First-principles data

compound; space group; case; theory; mean atomic volume [Å³/atom]; lab value
CsScGeBr6; No. 149; -; r2SCAN; 39.4; -
GdSc3In2N6; No. 156; -; PET-OMat-S (machine-learned potential); 12.7; -
InBiO4; No. 15; -; HSE06; 12.5; -
rock-salt SnAs; Fm-3m; -; LDA; 22.8; -
Rb2CuAuO4; No. 38; -; r2SCAN; 20.7; -
Ti2TaAl3; No. 10; -; r2SCAN; 16.2; -
CdHg4SeTe4; No. 160; -; PBEsol; 33.3; -
Cs2CaZn2Se3S; No. 8; -; r²SCAN+rVV10; 28.3; -
Ba4CaTe5; No. 139; +1.6% isotropic strain within the (110) plane; PBEsol; 41.1; -
SrMgPtGe2; No. 119; +2.25% isotropic strain within the (001) plane; HSE06; 21.1; -
PbSiO3; No. 221; -4.5% isotropic strain within the (001) plane; rMS-RPBEl; 10.1; unstrained PbSiO3 (P2/c): volume 14.79 Å³/atom (diffraction)
La2Zr2O5Te2; I4/mmm; at 12 GPa; MACE-MPA-0+D3(BJ) (machine-learned potential); 18.4; -
AuF2; No. 64; -; LDA; 14.0; -
InAlPSb; P21/m; -; OFR2; 22.6; -
Ni2AuPb; No. 123; -; LDA; 14.6; -
HfTiZnIn; No. 99; -1.2% isotropic strain within the (001) plane; PET-OMAD-S (machine-learned potential); 17.7; -